| compound | symmetry | case | functional | remark | result | experimental value |
|---|---|---|---|---|---|---|
| PbSn2ZnTe4 | C2/m | - | OFR2 | - | computed bandgap energy 0.00 eV | - |
| Al2GaP3 | R3 | - | LC-ωPBE | - | computed bandgap energy 6.87 eV | - |
| Sr2Ca2SbBiO | I4mm | -1% uniaxial strain along [001] | DFT-r2SCAN | - | lowest zone-center optical phonon frequency (negative if imaginary) 65.74 cm^-1 | - |
| In4SeS5 | Cm | - | rVV10 | - | electron effective mass m* 0.12 m₀ | - |
| AgMn2TlTe4 | I-42m | - | HISS | - | lowest zone-center optical phonon frequency (negative if imaginary) 39.76 cm^-1 | - |
| In4GaAs2Sb3 | R3m | - | DFT-r2SCAN | - | computed bandgap energy 0.00 eV | - |
| SnSi7 | P-4m2 | +1% biaxial strain in the (001) plane | DFT-r2SCAN | - | computed minimum vertical band gap 0.502 eV | - |
| Mg2Li | C2/c | - | PET-OMAD-S (machine-learned potential) | - | cell volume per atom 21.2 Å^3/atom | - |
| Ga2S3 | Pbcn | - | DFT-PBEsol | - | lowest zone-center optical phonon frequency (negative if imaginary) 77.32 cm^-1 | - |
| Mg2PbHg3Se3Te3 | Cm | - | DFT-r2SCAN | - | hole effective mass (harmonic mean over directions) 0.260 m₀ | - |
| Nb2O5 | C2/m | +1% uniaxial strain along [001] | DFT-PBEsol | - | lowest zone-center optical phonon frequency (negative if imaginary) 88.19 cm^-1; mean high-frequency relative permittivity 4.244; isotropically averaged refractive index n(λ → ∞) 2.060 | unstrained Nb2O5 (B, C2/c): refractive index = 2.64 (at 632.8 nm) |
| AgHg2GaSe4 | I-42m | - | PET-OMat-S+D3(BJ) (machine-learned potential) | - | bulk elastic modulus 52 GPa | - |
| Sr4N2ClI | R-3m | - | DFT-PBEsol | - | isotropically averaged refractive index n(λ → ∞) 2.302 | - |
| Cd2Mg2SeTe3 | R3m | - | DFT-HSE06 | - | electron effective mass m* 0.15 m₀ | - |
| BeTe | F-43m | -0.75% uniaxial strain along [110] | DFT-PBEsol | - | computed bandgap energy 1.76 eV | unstrained BeTe (zincblende, F-43m): band gap = 2.7 eV |
| La4Se3O | Pm-3m | - | DFT-PBEsol | - | cell volume per atom 25.1 Å^3/atom | - |
| SnSi3 | Cm | - | DFT-PBEsol | without LO-TO splitting | ω_max(Γ) 484 cm^-1 | - |
| MnFe2Ni | R-3m | - | DFT-r2SCAN | without LO-TO splitting | ω_max(Γ) 282 cm^-1 | - |
| GaAl4As4Bi | I-4m2 | - | mBEEF | - | cell volume per atom 24.5 Å^3/atom | - |
| CuNb2Sb3 | P-4m2 | - | PET-OMAD-S (machine-learned potential) | - | cell volume per atom 19.3 Å^3/atom | - |
| Ba2BiNbO6 | C2/m | +1.6% uniaxial strain along [001], other dimensions held | DFT-r2SCAN | - | lowest zone-center optical phonon frequency (negative if imaginary) -60.89 cm^-1; mean high-frequency relative permittivity 5.479; isotropically averaged refractive index n(λ → ∞) 2.341 | - |
| SnHf3O8 | Immm | - | DFT-PBEsol | - | cell volume per atom 12.4 Å^3/atom | - |
| CaPbHf2O6 | Imm2 | - | DFT-HSE06 | - | computed bandgap energy 4.49 eV | - |
| MgBeHg2S4 | I-42m | - | DFT-HSE06 | without LO-TO splitting | ω_max(Γ) 485 cm^-1 | - |